M11 predicts that C₆H₈Cl₆Cu₂N₄ in P1̄, triclinic (-0.8% biaxial strain in the (001) plane) (remark: not the ground state) has a magnetization M of 0.1 μB per atom. r²SCAN predicts that IrCo₂RuSi₄ in Pmmm, orthorhombic (at 15 GPa) has a length of lattice vector a of 3.200 Å, a b lattice parameter of 3.733 Å, a lattice parameter c of 7.475 Å, a ρ of 9.735 g/cm3, a mean nearest-neighbour distance of 2.446 Å and a minimum first-shell distance around Si of 2.440 Å. PBEsol gives Ir₇Fe₂ in P3̄1m, trigonal (remark: not the ground state) a magnetization M of 0.5 μB per atom. PBEsol gives ilmenite-type MgGeO₃ in R3̄, rhombohedral (-1.5% uniaxial strain along [1-100]) a CBM effective mass of 0.34 m_0. WC predicts that CrPt in Pmma, orthorhombic (on the lattice of VPt) has a theoretical energy gap of 0.0 eV. spline MEAM (force field) predicts that Ta in Im3̄m, cubic has a structural energy difference relative to the Cccm form of -170.6 meV atom⁻¹. r²SCAN predicts that rock-salt InAs in Fm-3m has a mean atomic volume of 23 Å3/atom. In the lab, InAs (F-43m) shows a volume of 27.79 Å³/atom (diffraction). revPBE0 predicts that rock-salt LaN in Fm3̄m, cubic (at 3 GPa) has a theoretical energy gap of 1.4 eV. PBEsol predicts that TaPd in P4/nmm (-2% uniaxial strain along [100]) has a mean atomic volume of 16 Å3/atom. OFR2 gives Ir₂Rh₃Ag in P3m1, trigonal a formation energy per atom of 0.1 eV atom⁻¹. r²SCAN gives NaMoIn₂F₆ in I4/mmm, tetragonal a magnetization M of 0.3 μB per atom. LDA gives LuFeSi in Pnma, orthorhombic a theoretical energy gap of 0.0 eV.